Formula  Symmetry  Case  Theory  Calculated smallest direct gap [eV]  measured
GaAlO3  R3c  -  GW (G₀W₀@PBE)  6.245  GaAlO3 (alloy, R-3c): band gap 6.45 eV (film, XPS energy-loss onset)
SrBaNCl  No. 160  at the lattice parameters of BaSrNBr  HSE06@PBE  2.766  -